Compound	Space group	Theory	Calculated bandgap [eV]	experimental value
Ca₂AgSbTe₄	Cmmm, orthorhombic	HSE06	0.00	-
CsZn₂(BO₃)F₂	R32, rhombohedral	DD-r2SCANH with spin-orbit coupling	8.27	-
KLa₂GeCl₂	P3̄m1, trigonal	r2SCAN+rVV10	0.00	-
Ga₂GeTe	Pmc2₁, orthorhombic	HSE06	0.91	-
ZnMnO₃	R3̄, rhombohedral	r2SCAN+U	2.07	-
Zn₂SbBF₄	P2₁2₁2₁, orthorhombic	HSE06	3.46	-
TlPO₂F₂	I4₁, tetragonal	HSE06	5.79	-
cubic BaSnO₃	-	DD-r2SCANH with spin-orbit coupling	3.56	band gap 2.99 eV (cubic perovskite, single crystal, 300 K, optical absorption)
Na₂H(OH)	Cm, monoclinic	PBEsol	3.28	-
BiAsO3	P21/m	DD-r2SCANH with spin-orbit coupling	3.33	-
CsSrBiO₃	P3, trigonal	DD-r2SCANH with spin-orbit coupling	5.09	-
Ti₂SeS	P6̄m2, hexagonal	r²SCAN	0.00	-